DFT results

* PtS2 (space group P-3m1), freestanding sheet, 1L: PBE+D3(BJ) VBM depth below vacuum 6.34 eV
* Sb4SeTe5 (space group P2/m), freestanding sheet, 2-layer-thick film: PBE+D3(BJ) VBM depth below vacuum 4.71 eV
* BiSbSeTe2 (space group R3m), sheet, 2 layers: PBE+D3(BJ) (remark: doubtful) VBM depth below vacuum 4.98 eV
* wurtzite CdS, (11-20)-oriented surface, film thickness 8.3 Å: PBEsol+D3(BJ) VBM depth below vacuum 6.10 eV [experimental value: CdS (P63mc): ionisation energy 7.21 eV]
* KCaCO3F (space group P-6m2), (11-20)-oriented surface, film thickness 12.7 Å: PBE+D3 VBM depth below vacuum 5.78 eV
* ZrTiO4 (space group P2/c), (001)-oriented surface, film thickness 10.2 Å: PBEsol VBM depth below vacuum 6.14 eV
* InGaAlAs3, slab cut parallel to the (100) plane, ~8 Å slab cut parallel to {100} of the tetragonal parent structure, with Sb occupying the outermost As sites: PBEsol VBM depth below vacuum 4.35 eV
* MgZn2SeTe2 (space group Imm2), (100)-oriented surface, film thickness 4.3 Å: PBE0@PBE VBM depth below vacuum 6.52 eV
* argutite (GeO2), (100)-oriented surface, film thickness 6.6 Å: rSCAN VBM depth below vacuum 8.95 eV
* cubic BAs, (110)-oriented surface, film thickness 20.4 Å: LDA VBM depth below vacuum 5.23 eV
* C2Si (space group P3m1), (11-20)-oriented surface, film thickness 5.9 Å: SCAN VBM depth below vacuum 5.20 eV
* Sr2HfTiO6 (space group I4/m), (100)-oriented surface, film thickness 5.6 Å: LDA+U VBM depth below vacuum 5.32 eV
* WS2 (space group P63/mmc), sheet, 3 layers: PBE VBM depth below vacuum 5.00 eV [experimental value: WS2 (R3m): ionisation energy 5.74 eV (film, 1 layer)]
* RbLaO2 (space group R-3m), (11-20)-oriented surface, film thickness 3.8 Å: PBE+D3 VBM depth below vacuum 3.32 eV
* corundum-type In2O3, (0001)-oriented surface, film thickness 9.7 Å: PBE VBM depth below vacuum 6.49 eV [experimental value: In2O3 (Ia-3): ionisation energy 8.15 eV]
* CdZnSe2 (space group P3m1), (11-20)-oriented surface, film thickness 4.1 Å: HSE06@PBE VBM depth below vacuum 6.65 eV